Benchmark for CeMgGa (P-62m)

### Volume
| source | value | notes |
|---|---|---|
| DFT-r2SCAN | 24.76 Å³/atom | calculated |
| experiment | 24.79 Å³/atom | diffraction |